Simulation summary

| Formula | Symmetry | Case | Functional | Result | experiment |
|---|---|---|---|---|---|
| Mg2CdZn5O8 | Cm | -1% biaxial strain in the (001) plane | MACE-MPA-0 (machine-learned potential) | atomic volume 13 A^3/atom | - |
| TaTiC2 | R-3m | - | DFT-r2SCAN | DOS near EF (about ±0.2 eV) 0.284 states/eV per atom; mean Fermi speed 7.066 10⁵ m/s | - |
| BaAg2GeS4 | I-42m | +1% biaxial strain in the (001) plane | LAK | atomic volume 25 A^3/atom | unstrained BaAg2GeS4 (I-42m): volume 23.36 Å³/atom (diffraction) |
| EuAl2Si2 | P-3m1 | - | DFT-PBEsol | heat of formation -0.4 eV per atom | - |
| hexagonal BaVSe3 | P63/mmc | spins ferromagnetic | RPBE | total magnetic moment per atom 0.2 μ_B/atom | - |
| PbGe7 | P3m1 | - | DFT-PBEsol | DOS near EF (about ±0.2 eV) 0.148 states/eV per atom | - |
| Nb3Ta3PtAl | R3 | - | DFT-PBEsol | DOS near EF (about ±0.2 eV) 1.304 states/eV per atom | - |
| NaNbN2 | R-3m | - | optB88-vdW | atomic volume 12 A^3/atom | - |